Calculated properties

| crystal | symmetry | system | functional | remark | result | experimental value |
|---|---|---|---|---|---|---|
| RbAlO2 | Pna21 | (010) surface, 11.9 Å film | DFT (PBEsol) | - | electron affinity 1.82 eV | - |
| B2NP | R3m | (11-20) surface, 7.3 Å film | HSE06 hybrid DFT | - | electron affinity 4.40 eV | - |
| zincblende Sn0.5Ge0.5(110) | - | 4.3 Å film, hydrogen-capped | DFT (PBEsol) | - | electron affinity 3.38 eV | - |
| wurtzite boron nitride(11-20) | - | 6.4 Å film | DFT (PBE) | - | mean nearest-neighbor separation 1.496 angstrom; slab thickness between the outermost nuclei 5.033 angstrom; shortest nearest-neighbor distance 1.417 angstrom | - |
| Co2NiSi6(101) | I4/mmm | 7.4 Å film | DFT (PBE) | - | mean nearest-neighbor separation 2.305 angstrom; slab thickness between the outermost nuclei 6.577 angstrom; shortest nearest-neighbor distance 2.273 angstrom | - |
| Sr2CoH6 | Fm-3m | - | DFT (PBE) | - | a-axis length 7.432 angstrom | - |
| TiMoS3Se | P3m1 | neutral sulfur antisite on the molybdenum site (S_Mo), 24-atom cell, from the pure elements | r²SCAN+D3(BJ) | - | ΔEf 5.96 eV | - |
| In2GaAlN4 | Cm | neutral Al vacancy, 32-atom cell, from the pure elements | PET-OMat-S (machine-learned potential) | doubtful: the cell isn't fully relaxed | ΔEf 8.38 eV | - |
| Ag4BrCl3 | Pm-3m | - | DFT (PBE) | - | Γ-point frequency of the computational cell's topmost phonon branch 151.4 cm⁻¹; energy relative to the composition-weighted average of AgCl and AgBr in their Fm-3m forms 3.434 meV/atom | - |
| ordered Ta0.25Nb0.75P | Pmm2 | hafnium replacing niobium (Hf_Nb) (site 3 of 3), under -1.2% of biaxial strain in the (010) plane ({100} on the underlying tetragonal axes), 1 in 12 | r2SCAN meta-GGA | doubtful: the average over energy may be far from the value at the Fermi level itself, and can even change the other way | density of states within about 0.4 eV of the Fermi energy 0.298 states/eV per atom | - |
| zincblende gallium mononitride(110) | - | 7.9 Å film | MS2 | - | computed VBM–CBM gap 1.73 eV | bulk GaN (zincblende, F-43m): band gap 3.3 eV (extrapolated to 0 K) |
| Ga6AsSb5 | Cm | silicon replacing gallium (Si_Ga) (site 6 of 6), 1 in 18 | TPSS | doubtful: it includes the strain energy of another functional's geometry | substitution energy 1.10 eV | - |
| NbMoS4 | P-6m2 | neutral niobium antisite on the molybdenum site (Nb_Mo), 24-atom cell, from the pure elements | DFT-LDA | doubtful: it includes the strain energy of another functional's geometry | ΔEf -0.57 eV | - |
| β1-trinickel silicide(111) | - | 10.0 Å film | RPBE | - | work function Φ 4.84 eV | - |
| Mn2ZrSnO6 | R3 | - | PET-OMat-S (machine-learned potential) | not the ground state | isotropic shear modulus μ (Hill approximation) 70.77 GPa; E_VRH 184.9 GPa; Γ-point frequency of the computational cell's topmost phonon branch 679.2 cm⁻¹; energy relative to the composition-weighted average of MnZrO3 and MnSnO3 in their R3c forms -0.259 meV/atom; Poisson's ratio νH in the Hill approximation 0.306; longitudinal acoustic velocity (polycrystalline average) 6.753 km s⁻¹ | - |
| ordered TaW0.5Mo0.5P2 | Amm2 | - | r²SCAN+D3(BJ)-ATM | - | density of states within about 0.4 eV of the Fermi energy 0.326 states/eV per atom | - |
| BSbO4(100) | I-4 | 4.8 Å film | rSCAN | doubtful: it includes the strain energy of another functional's geometry | surface formation energy 1.17 J m⁻² | - |
| antifluorite K2Se | Fm-3m | - | DFT-LDA | - | atomic volume 34.6 Å³ per atom | volume 37.69 Å³/atom (diffraction) |
| ordered Si1.5Ge0.5C(100) | C2 | 9.9 Å film | SevenNet-0 (machine-learned potential) | - | surface formation energy 1.01 J m⁻² | - |
| ZrVSe4(010) | Pc | 19.0 Å film | DFT (PBEsol) | - | surface formation energy 0.96 J m⁻² | - |
| TiNbRu2 | - | (110) film, about 9 Å thick, with Ir for the outermost Ru | r2SCAN meta-GGA | - | computed VBM–CBM gap 0.00 eV | - |
| cobalt metal (Co) | - | (111)-oriented film, about 10 Å thick, with Ru for the outermost Co | DFT (PBEsol) | - | density of states within about 0.2 eV of the Fermi energy 1.398 states/eV per atom; spin polarization near EF -25.31 %; maximum site-projected spin moment 1.601 μ_B | - |
| O3-type NaCrS2 | R-3m | (11-20) surface, 8.8 Å film | HSEsol | - | maximum site-projected spin moment 2.909 μ_B | - |
| TiMg(110) | Pm-3m | 9.4 Å film | PW91 | - | work function Φ 3.63 eV | - |